Rh₄TiAg₃ [P4/mmm, No. 123] / LDA (remark: doubtful: it includes the strain energy of another functional's geometry) / formation energy from the elements: 0.01 eV/atom
ordered TiTa₀.₅Nb₀.₅C₂ [P2/m, No. 10] / PET-OMat-S (machine-learned potential) (remark: without LO-TO splitting) / ω_max(Γ): 694 cm-1
CuKTe [P6₃/mmc, No. 194] / PBEsol / volume: 27.9 Å³ per atom [experimental value: volume 28.57 Å³/atom (diffraction)]
CsCl-type AlNi / r2SCAN / B_0: 185 GPa [experimental value: bulk modulus 158 GPa]
ScAcSeO₆ [P312, No. 149], same cell size and shape as AcScTeO₆ / HSE06 / theoretical energy gap: 3.72 eV
GaCuC₄PN₃ [R3m, No. 160] / r2SCAN (remark: doubtful) / electron effective mass: 2.01 m_e
Ga₃SbTe₂ [P-3m1, No. 164] / PET-OMat-S (machine-learned potential) / formation energy from the elements: -0.10 eV/atom
ordered Sn₀.₁₂₅Si₀.₈₇₅ [R3m, No. 160], -1% equibiaxial strain in (0001) / MS0 / volume: 21.4 Å³ per atom